{"compound": "ordered SnS0.5Se0.5", "space_group": "Pmm2", "method": "r²SCAN+rVV10", "average volume per atom [Å³/atom]": 25.8}
{"compound": "Ti3Sn", "space_group": "Pm-3m", "method": "DFT (PBEsol)", "average volume per atom [Å³/atom]": 17.4}
{"compound": "AsSbSe2Te", "space_group": "R3m", "method": "PBE+D3(BJ)", "average volume per atom [Å³/atom]": 25.7}
{"compound": "NdPtSn", "space_group": "P-62m", "method": "DFT (PBE)", "average volume per atom [Å³/atom]": 23.3}
{"compound": "BaHfP2", "space_group": "R-3m", "system": "at 1.5 gigapascals", "method": "DFT-LDA", "average volume per atom [Å³/atom]": 22.7}
{"compound": "PdTaNbSe6", "space_group": "Cm", "method": "r²SCAN+rVV10", "average volume per atom [Å³/atom]": 22.2}
{"compound": "ordered Cd0.4Hg0.6S0.6Se0.4", "space_group": "R3m", "method": "DFT-LDA", "average volume per atom [Å³/atom]": 25.9}
{"compound": "ordered W0.5Mo0.5STe", "space_group": "P-6m2", "method": "PBE+D3(BJ)", "average volume per atom [Å³/atom]": 20.4}
{"compound": "GeSnS3Se", "space_group": "P3m1", "system": "-1.5% biaxial strain in the (0001) plane", "method": "DFT-LDA", "average volume per atom [Å³/atom]": 20.6}
{"compound": "CaAu2Si2", "space_group": "I4/mmm", "observed": "volume 18.70 Å³/atom (diffraction)", "method": "DFT (PBE)", "average volume per atom [Å³/atom]": 19.3}
{"compound": "KLaCrO4", "space_group": "Cmmm", "system": "Amm2 order with 67% unlike pairs", "method": "DFT (PBE)", "average volume per atom [Å³/atom]": 13.4}
{"compound": "ordered Mo0.25W0.75S1.5Se0.5", "space_group": "Cm", "system": "uniaxial strain ∥ [001]: -1.6%", "method": "PBE+D3(BJ)", "average volume per atom [Å³/atom]": 17.8}
{"compound": "ordered Ta0.5Nb0.5Sb", "space_group": "P1", "system": "P1-type order, 69% pairs of dissimilar atoms", "method": "PET-OMAD-S (machine-learned potential)", "average volume per atom [Å³/atom]": 20.7}
{"compound": "K2Ti6V2O17", "space_group": "C2/m", "method": "PBE+U", "average volume per atom [Å³/atom]": 13.5}
{"compound": "HfMoO5", "space_group": "Pm", "system": "-3% uniaxial strain along [100]", "method": "PET-OMAD-S+D3(BJ) (machine-learned potential)", "average volume per atom [Å³/atom]": 13.0}
{"compound": "In3AlN3As", "space_group": "P3m1", "method": "SevenNet-l3i5 (machine-learned potential)", "remark": "doubtful: it relaxed to a cell whose proportions differ from the given one's by over 8%", "average volume per atom [Å³/atom]": 16.7}